{"compound": "InPS4", "space_group": "I-4", "system": "Cd substituting for In, 1 in 5", "method": "PBE+D3(BJ)", "calculated width of the largest electronic gap close to EF [eV]": 2.290, "calculated HOMO-LUMO energy gap ΔEHL [eV]": 0.000, "experimental value": "undoped InPS4 (I-4): band gap = 3.44 eV"}
{"compound": "ilmenite lithium niobate", "system": "(0001) facet, slab thickness = 18.9 Å", "method": "DFT-PBEsol", "surface formation energy [J/m2]": 0.28}